First-principles data

- ZrTe2Br2 (space group No. 12): r2SCAN+rVV10 density 5.45 g/cm³, cohesive energy 3.89 eV/atom
- HgCdO2 (space group No. 12): HSE06 hybrid DFT calculated least direct gap 2.00 eV
- lithium strontium germanate (space group No. 121): r2SCAN meta-GGA static dielectric constant 8.5
- Heusler ScNi2Sn (space group No. 225): r2SCAN meta-GGA phonon-limited resistivity at 300 K 42.1 μΩ cm
- beta-cadmium uranate: r2SCAN meta-GGA volume 14.2 Å³/atom; vs experiment: volume 14.09 Å³/atom (diffraction)
- YH2Br (space group No. 166): HSE06 hybrid DFT calculated least direct gap 2.70 eV
- La2Au6Si3 (space group No. 189): r2SCAN meta-GGA volume 20.6 Å³/atom
- CaZnPH (space group No. 156): HSE06 hybrid DFT formation energy -0.74 eV/atom
- BaAg2GeS4 (space group No. 121): r2SCAN meta-GGA static dielectric constant 10.6
- LaZrTaO6 (space group No. 150): r2SCAN meta-GGA net magnetic moment 0.00 μB/atom
- LuAg2Si2 (space group No. 139): r2SCAN meta-GGA density 8.30 g/cm³, energy above competing phases 40 meV/atom, cohesive energy 4.20 eV/atom, states at Fermi level 0.18 per eV per atom
- YCCl (space group No. 12): DFT (PBE) mean plasma frequency within the layers 4.47 eV
- Y4As3Se (space group Pm-3m): r2SCAN meta-GGA resistivity at 300 K of a square wire 8 nm wide in r2SCAN 41.2 μΩ cm, product of density and phonon-limited resistivity at 300 K 113.0 μΩ cm g/cm³
- Bi2In2Te3Se2 (space group R-3m): optB86b-vdW density 6.72 g/cm³
- Cd2PbP2 (space group No. 164): HSE06 hybrid DFT calculated least direct gap 0.49 eV
- Cs2LuF5 (space group No. 44): r2SCAN meta-GGA electronic permittivity 2.32, lowest optical vibration at Γ 43 cm⁻¹, highest vibration at Γ, with the longitudinal shift 462 cm⁻¹
- Ba3GeN (space group Pnma): r2SCAN meta-GGA formation energy -0.57 eV/atom
- Sr2SnSe3 (space group No. 62): HSE06 hybrid DFT calculated least direct gap 0.98 eV, calculated band gap with spin-orbit coupling 0.94 eV
- MgZn3Ti2O8 (space group No. 9): HSE06 hybrid DFT calculated least direct gap 3.81 eV
- NaAgI2 (space group Pmn21): HSE06 hybrid DFT calculated band gap 3.29 eV
- CsCl-type MgRh (space group No. 221): DFT (PBEsol) mean linear thermal expansion at 300 K in the full quasi-harmonic approximation by PBEsol 13.2 10⁻⁶/K, share of the other modes' expansion at 300 K that stiffening modes cancel, by PBEsol 0.0 %
- Rb(AsF3)(BF4) (space group No. 146): r2SCAN meta-GGA density 3.08 g/cm³, energy above competing phases 43 meV/atom, cohesive energy 4.41 eV/atom
- CsIrAs (space group No. 129): r2SCAN+rVV10 net magnetic moment 0.00 μB/atom
- Ti5AlC3H (space group No. 160): r2SCAN meta-GGA density 4.34 g/cm³, energy above competing phases 49 meV/atom, cohesive energy 6.03 eV/atom, states at Fermi level 0.37 per eV per atom
- BeBrCl (space group No. 25): HSE06 hybrid DFT calculated least direct gap 5.39 eV
- SrRhGe (space group No. 129): DFT (PBEsol) phonon-limited resistivity at 300 K 32.5 μΩ cm
- SeO2 (space group P212121): the Bethe-Salpeter equation (on r2SCAN's bands) binding energy of the lowest singlet exciton by the Bethe-Salpeter equation 1.106 eV, height of the first bright exciton above the lowest singlet 112 meV, total oscillator strength of the first bright exciton 2.48 per nm³, height of the lowest singlet exciton above the lowest triplet 471.9 meV
- Zn5O4Cl2 (space group No. 115): r2SCAN+rVV10 volume 14.5 Å³/atom
- CaCuTeF (space group No. 129): r2SCAN+rVV10 change of the mean refractive index with pressure 3.20 10⁻³ per GPa, largest acousto-optic figure of merit for longitudinal sound 3.12 10⁻¹⁵ s³/kg, largest Brillouin figure n⁷p²/ρv 609.3 10⁻⁹ m² s/kg
- defect chalcopyrite HgAl2Se4 (space group I-4): HSE06 hybrid DFT formation energy -0.83 eV/atom
- La2IrI (space group No. 166): phonons alone in PBEsol, at 300 K mean free path of electrons at 300 K 9.0 nm
- dysprosium disulfide (space group No. 129): r2SCAN meta-GGA bulk modulus 100 GPa